First-principles data

We ran HSE06+D3 on NiMg3O4 [Pm-3m] and found that its computed bandgap energy is 5.2 eV. We ran HSE on lanthanum dioxymonocyanamide [Fmmm] and found that its computed bandgap energy is 3.4 eV. When RhCuSe2 [P3m1] is calculated with r²SCAN, the computed bandgap energy is 0.0 eV. When cobalt monoxide [P63/mmc] is calculated with HSE06+D3, the computed bandgap energy is 3.7 eV. We ran r²SCAN+U on Li2Co2S3O12 [I222] and found that its computed bandgap energy is 4.1 eV. When ThCu2BaTe4 [C2/m] is calculated with HSEsol, the computed bandgap energy is 1.6 eV. When Au4SrBaO4 [I-4m2] is calculated with HSE, the computed bandgap energy is 2.3 eV. When SiNHCl7 [P1] is calculated with r²SCAN+D4, the computed bandgap energy is 2.6 eV. We ran r²SCAN+rVV10 on RaIBr [P4/nmm] and found that its computed bandgap energy is 4.0 eV. When SnCaSr [Pnma] (start: r²SCAN) is calculated with GW (G0W0 from r²SCAN), the computed bandgap energy is 0.8 eV. We ran HSE on vacancy-ordered double perovskite rubidium hexaiodoplatinate and found that its computed bandgap energy is 1.0 eV. Experimentally, Rb2PtI6 (Fm-3m) has a band gap of 1.33 eV (powder). When wurtzite-derived β-copper gallium oxide is calculated with r²SCANh, the computed bandgap energy is 1.1 eV. Experiment gives CuGaO2 (Pna21) a band gap of 1.47 eV (powder, diffuse reflectance absorption edge). When Ag2TiSe3 [Fmm2] is calculated with HSE06+D3, the computed bandgap energy is 0.5 eV. We ran r²SCAN on MgBaSbF [P4/nmm] and found that its computed bandgap energy is 1.6 eV. We ran vdW-DF-cx on TiZnPb2O5 [I4mm] and found that its computed bandgap energy is 2.5 eV. We ran r²SCAN+U on CrMnGeO6 [Pm] and found that its computed bandgap energy is 0.0 eV.